## H3 Pd4 [R-3m]
r²SCAN+rVV10 results
B_0: 173 GPa

## TaB [Cmcm], (111) surface
r²SCAN results
r2SCAN-calculated energy of nondissociative adsorption of H₂O: -1.06 eV

## Sm3GaC [Pm-3m]
r²SCAN results
remark: 4f moments left out
magnetic moment: 0.0 μ_B/atom

## PtSi15C16 [Cm], (001) surface
r²SCAN results
specific surface energy: 2.3 J/m²

## Be1 Ge1 N2 [Pna2₁], (210) surface plane
r²SCAN results
specific surface energy: 2.3 J/m²

## Mn1 Ni3 Sc1 Zr1 [R3m], (01-15) surface plane
r²SCAN results
specific surface energy: 2.0 J/m²

## La2 O9 Si3 [P6₃/m]
r²SCAN0 results
E_f: -3.4 eV atom⁻¹

## Zr2B [P42/mnm]
r²SCAN results
mean atomic volume: 19 Å³/atom

## Al3 Ta1 Ti4 [P4/mmm]
r²SCAN results
B_0: 125 GPa

## Nb1 O6 Sb1 Ti1 [P2₁/c]
r²SCAN results
magnetic moment: 0.0 μ_B/atom

## β-Cd(OH)₂
r²SCAN+rVV10 results
mean atomic volume: 10 Å³/atom
measured: Cd(OH)2 (Cm): volume = 9.85 Å³/atom (diffraction)

## Mo3 Rb1 S3 [P6₃/m], (31-40) surface plane
r²SCAN results
workfunction: 3.2 eV

## pyrochlore La₂Hf₂O₇ [Fd-3m]
r²SCAN results
ρ: 7.95 g/cm3
decomposition energy (negative if stable): -69 meV/atom
cohesive energy of the solid: 7.54 eV atom⁻¹
measured: density = 7.84 g/cm³ (pyrochlore)

## Bi1 Ca1 O5 Ta1 [P2₁/c], (11-1) surface plane
r²SCAN results
specific surface energy: 0.8 J/m²

## Cu1 Rh2 Zn3 [Cmmm], (010) surface plane
r²SCAN results
CO adsorption energy (r2SCAN): -1.87 eV

## Ni3 Zn1 [Pm-3m]
r²SCAN+rVV10 results
Wulff shape elongation: 1
flatness of the Wulff construction: 1
relative area of the most exposed facet family in the Wulff construction: 56 %
area-averaged γ of the equilibrium crystal shape (ECS): 2.298 J/m²
5 nm particle formation energy: 0.092 eV atom⁻¹
sphericity of the equilibrium crystal shape: 0.95